How well do first-principles methods describe C4H7CuNO5 (P21/c)?

Volume: lab: 9.64 Å³/atom (223 K, diffraction) | calculated: r2SCAN+rVV10 9 Å³/atom